Computed values

* hcp Co, -1.6% biaxial strain in the (0001) plane: GGA-PBEsol electronic density of states near the Fermi level (within about 0.2 eV) 0.838 states/eV per atom, spin polarization P close to the Fermi level -64.02 %, maximum atom-resolved spin moment 1.646 μ_B, average in-plane stress (tensile positive) -9.610 GPa [lab value: unstrained Co (P63/mmc): ordered moment = 1.71 μB (powder, for Co)]
* NbTa2Si6 (space group C222, orthorhombic), -1% biaxial strain in the (001) plane: GGA-PBEsol (remark: doubtful: the average over energy may be far from the value at the Fermi level itself, and can even change the other way) electronic density of states near the Fermi level (within about 0.2 eV) 0.387 states/eV per atom
* TiCoSi (space group P-62m), +1.5% uniaxial strain along [0001]: optB88-vdW electronic density of states near the Fermi level (within about 0.2 eV) 0.687 states/eV per atom
* Cu3Co5 (space group P-6m2, hexagonal), +2.4% biaxial strain in the (0001) plane: AM05 electronic density of states near the Fermi level (within about 0.2 eV) 0.865 states/eV per atom, spin polarization P close to the Fermi level -61.17 %, maximum atom-resolved spin moment 1.699 μ_B
* VTiTa2C4 (space group C2/m, monoclinic), -1% uniaxial strain along [010]: GGA-PBE electronic density of states near the Fermi level (within about 0.2 eV) 0.402 states/eV per atom
* ordered SnSi1.5Ge0.5C2 (space group R3m, rhombohedral): revTPSS electronic density of states near the Fermi level (within about 0.2 eV) 0.179 states/eV per atom
* GaAl2 (space group I4/mmm), -1.6% uniaxial strain along [100]: GGA-PBEsol (remark: doubtful: the k-mesh, or the interpolation on it, may be too coarse) electronic density of states near the Fermi level (within about 0.2 eV) 0.345 states/eV per atom, Fermi velocity averaged over the Fermi surface 13.22 10⁵ m/s, E_strained − E_unstrained 1.492 meV per atom, stress along the uniaxial loading direction (positive for tension) -1.554 GPa
* SnIn2PdAu4 (space group Pmm2, orthorhombic): GGA-PBE electronic density of states near the Fermi level (within about 0.2 eV) 0.367 states/eV per atom
* Pb4HgPd (space group I422, tetragonal), -2% uniaxial strain along [001]: AM05 electronic density of states near the Fermi level (within about 0.2 eV) 0.401 states/eV per atom, E_strained − E_unstrained 1.815 meV per atom, stress along the uniaxial loading direction (positive for tension) -1.173 GPa
* Co5RuTaCu (space group Pmm2, orthorhombic), on the lattice of TiTaRuCo5: GGA-PBEsol electronic density of states near the Fermi level (within about 0.2 eV) 1.228 states/eV per atom, spin polarization P close to the Fermi level -45.72 %, maximum atom-resolved spin moment 1.609 μ_B
* Al2CuIr (space group P4/mmm, tetragonal), at 8 GPa: GGA-PBEsol electronic density of states near the Fermi level (within about 0.2 eV) 0.256 states/eV per atom, Fermi velocity averaged over the Fermi surface 7.224 10⁵ m/s
* SnHg2Se2Te (space group P3m1, trigonal), at 1.5 GPa: GGA-PBE (remark: doubtful) electronic density of states near the Fermi level (within about 0.2 eV) 0.233 states/eV per atom
* PtLi2 (space group P6/mmm, hexagonal): GGA-PBE electronic density of states near the Fermi level (within about 0.2 eV) 0.235 states/eV per atom, Fermi velocity averaged over the Fermi surface 8.041 10⁵ m/s
* Ag3Ni (space group P4/mmm, tetragonal): GGA-PBEsol (remark: doubtful) electronic density of states near the Fermi level (within about 0.2 eV) 0.554 states/eV per atom
* ZrLi (space group P4/nmm): GGA-PBEsol (remark: doubtful: it relaxed to a cell whose proportions differ from the given one's by over 8%) electronic density of states near the Fermi level (within about 0.2 eV) 0.853 states/eV per atom, Fermi velocity averaged over the Fermi surface 2.414 10⁵ m/s
* Bi3Rb2 (space group Fmmm, orthorhombic): r²SCAN electronic density of states near the Fermi level (within about 0.2 eV) 0.139 states/eV per atom
* Gd2SeP (space group R-3m), +1% biaxial strain in the (0001) plane: r²SCAN (remark: doubtful) electronic density of states near the Fermi level (within about 0.2 eV) 0.366 states/eV per atom
* B20 MnSi (space group P213), +3% uniaxial strain along [110]: AM05 electronic density of states near the Fermi level (within about 0.2 eV) 0.751 states/eV per atom, spin polarization P close to the Fermi level -36.08 %, maximum atom-resolved spin moment 0.980 μ_B [lab value: unstrained MnSi (B20, P213): ordered moment = 0.4 μB (for Mn, approximate, helical ordered state)]
* NbWS2Te2, sheet: r²SCAN electronic density of states near the Fermi level (within about 0.2 eV) 0.566 states/eV per atom
* LaB6 (space group Pm-3m): r²SCAN electronic density of states near the Fermi level (within about 0.2 eV) 0.114 states/eV per atom
* FeB (space group Pnma, orthorhombic), -4.5% uniaxial strain along [100], other dimensions held: GGA-PBE electronic density of states near the Fermi level (within about 0.2 eV) 0.781 states/eV per atom, spin polarization P close to the Fermi level -80.88 %, maximum atom-resolved spin moment 1.103 μ_B [lab value: unstrained FeB (Pnma): ordered moment = 1.1 μB (for Fe, 4 K, magnetisation)]
* HfZr2TiN4 (space group C2/m): SCAN electronic density of states near the Fermi level (within about 0.2 eV) 0.363 states/eV per atom
* gamma-CuTi (space group P4/nmm, tetragonal), at 2 GPa: GGA-PBEsol electronic density of states near the Fermi level (within about 0.2 eV) 0.608 states/eV per atom, Fermi velocity averaged over the Fermi surface 3.766 10⁵ m/s
* ReSSe (space group P-3m1): PBE+D3(BJ) electronic density of states near the Fermi level (within about 0.2 eV) 0.640 states/eV per atom, Voigt–Reuss–Hill shear modulus 30.52 GPa, polycrystalline Young's modulus (Hill) 77.30 GPa, c11 125.7 GPa, c12 4.48 GPa, c13 40.96 GPa
* WTaCN (space group Pmm2, orthorhombic), -2% biaxial strain in the (001) plane: GGA-PBEsol electronic density of states near the Fermi level (within about 0.2 eV) 0.099 states/eV per atom, E_strained − E_unstrained 24.14 meV per atom, average in-plane stress (tensile positive) -18.67 GPa
* rock-salt CdTe (space group Fm-3m), -1.5% biaxial strain in the (001) plane: GGA-PBEsol electronic density of states near the Fermi level (within about 0.2 eV) 0.420 states/eV per atom, Fermi velocity averaged over the Fermi surface 6.048 10⁵ m/s, E_strained − E_unstrained 4.747 meV per atom, average in-plane stress (tensile positive) -1.851 GPa
* Be (space group P63/mmc, hexagonal): LDA electronic density of states near the Fermi level (within about 0.2 eV) 0.056 states/eV per atom
* Ni2Pt (space group Immm, orthorhombic): LDA electronic density of states near the Fermi level (within about 0.2 eV) 1.579 states/eV per atom, Fermi velocity averaged over the Fermi surface 2.571 10⁵ m/s, spin polarization P close to the Fermi level -57.62 %, maximum atom-resolved spin moment 0.628 μ_B
* B11 AgZr (space group P4/nmm, tetragonal): rev-vdW-DF2 electronic density of states near the Fermi level (within about 0.2 eV) 0.560 states/eV per atom, Fermi velocity averaged over the Fermi surface 4.977 10⁵ m/s
* Al3Sn3Zr2 (space group P-4m2, tetragonal): LDA electronic density of states near the Fermi level (within about 0.2 eV) 0.536 states/eV per atom
* ZrMoTe4 (space group P-6m2): r²SCAN electronic density of states near the Fermi level (within about 0.2 eV) 0.208 states/eV per atom
* Cr2CuS4 (space group P2/m, monoclinic): GGA-PBE electronic density of states near the Fermi level (within about 0.2 eV) 0.537 states/eV per atom, spin polarization P close to the Fermi level 83.62 %, maximum atom-resolved spin moment 2.681 μ_B, relative energy E_rel (reference: Fd-3m structure) 107.8 meV per atom